First-principles data

PET-OMat-S (machine-learned potential) run on NaBiPI [R3m], on the lattice of AgBiPI (remark: without LO-TO splitting) finished: top zone-centre optical mode = 295 cm^-1
DFT-r2SCAN run on NbIr3 [Pm-3m] (remark: without LO-TO splitting) finished: top zone-centre optical mode = 169 cm^-1
DFT-PBE run on ordered Ge0.25Si0.75 [P-4m2], +2% biaxial strain in the (100) plane, other dimensions held (remark: without LO-TO splitting) finished: top zone-centre optical mode = 462 cm^-1 [experiment: Ge0.25Si0.75 (diamond-type random alloy, Fd-3m): highest zone-centre phonon = 502 cm⁻¹ (film, 300 K, Raman scattering)]
BLYP+D4 run on cubic LaAlO3 [Pm-3m] (remark: without LO-TO splitting) finished: top zone-centre optical mode = 655 cm^-1
DFT (LDA) run on ordered Sn0.5Si0.5S2 [C2] (remark: without LO-TO splitting) finished: top zone-centre optical mode = 548 cm^-1
DFT-PBE run on NaFeAs (sodium iron arsenide) [P4/nmm], +2% uniaxial strain along [001] (remark: doubtful; without LO-TO splitting) finished: top zone-centre optical mode = 297 cm^-1 [experiment: unstrained NaFeAs (P4/nmm): highest zone-centre phonon = 281 cm⁻¹ (single crystal, polarised Raman scattering)]
SevenNet-l3i5 (machine-learned potential) run on BiAsSe4 [I4_1/a] (remark: without LO-TO splitting) finished: top zone-centre optical mode = 205 cm^-1
DFT-PBE run on GaN (gallium nitride), +2% biaxial strain in the (0001) plane (remark: without LO-TO splitting) finished: top zone-centre optical mode = 639 cm^-1 [experiment: unstrained GaN (P63mc): highest zone-centre phonon = 692 cm⁻¹ (300 K, inelastic x-ray scattering)]
DFT-PBEsol run on anatase-type tin dioxide [I4_1/amd] (remark: without LO-TO splitting) finished: top zone-centre optical mode = 722 cm^-1 [experiment: SnO2 (rutile, P42/mnm): highest zone-centre phonon = 782 cm⁻¹ (single crystal, B2g, Raman active)]
PET-OMat-S (machine-learned potential) run on Ag3Au3Sb2 [R3m] (remark: without LO-TO splitting) finished: top zone-centre optical mode = 118 cm^-1
DFT (LDA) run on cubic sodium tantalate, +1% biaxial strain in the (001) plane (remark: without LO-TO splitting) finished: top zone-centre optical mode = 613 cm^-1
rVV10 run on BN (boron nitride) [P6_3/mmc], -1% biaxial strain in the (0001) plane (remark: without LO-TO splitting) finished: top zone-centre optical mode = 1386 cm^-1 [experiment: unstrained BN (hexagonal, AA' stacking, P63/mmc): highest zone-centre phonon = 1366 cm⁻¹ (Raman spectroscopy)]